Calculated properties

Crystal & Space group & lab value & Functional & Remark & Result \\
\hline
alpha-yttrium & - & longitudinal speed of sound = 4280 m/s, or 4.28 km/s (α), transverse speed of sound = 2420 m/s (α), Debye temperature = 245 K (hcp, from elastic constants) & PBE+D3 & - & longitudinal speed of sound 4.09 km/s; transverse speed of sound 2.41 km/s; Debye temperature 251 K \\
LaOBr & P4/nmm & - & vdW-DF3-opt2 & - & energy of formation -3.15 eV per atom \\
CaCuP2O7 & P21/c & - & B3LYP & of the electrons alone, at long wavelengths & refractive index 1.68; birefringence 0.0740 \\
Heusler Ni2VSn & Fm-3m & volume = 13.74 Å³/atom (diffraction) & PBE0 & - & volume 13.8 Å³ per atom \\
diamond (carbon) & - & bulk modulus = 443 GPa (diamond) & PBE0 & - & bulk modulus 471 GPa \\
pyrite-type MnTe2 & Pa-3 & ordered moment = 5 μB (pyrite, for Mn) & vdW-DF2 & - & spin moment of Mn 4.18 μB \\
monoclinic bismuth iron molybdate & - & - & PBE+U & - & spin moment of Fe 3.76 μB \\
titanium aluminium carbide 312 MAX phase & - & - & vdW-DF-cx & - & elastic constant C33 306 GPa; elastic constant C44 125 GPa; elastic constant C66 145 GPa \\
Fe3Y & R-3m & - & r2SCAN0 & - & volume 17.1 Å³ per atom \\
vaesite (nickel disulphide) & - & a = 5.68 Å (cubic) & r2SCAN+D3 & - & lattice constant a 5.653 Å \\
calcite-type cobaltous carbonate & - & a = 4.66, c = 14.979 Å (calcite structure, powder, 300 K, energy-dispersive XRD) & LDA & - & lattice constant a 4.528 Å; lattice constant c 14.204 Å \\
cubic europium(II) titanate & - & Young's modulus = 280 GPa (from the resonant ultrasound elastic moduli of Li et al.), C11 = 307.2 GPa (cubic perovskite, single crystal, 288 K, resonant ultrasound spectroscopy), C12 = 107.1 GPa (at 288 K, by resonant ultrasound spectroscopy, on a single crystal) & optB88-vdW & - & isotropic shear modulus 105 GPa; isotropic Young's modulus 265 GPa; isotropic Poisson's ratio 0.263; elastic constant C11 346 GPa; elastic constant C12 106 GPa; elastic constant C13 106 GPa \\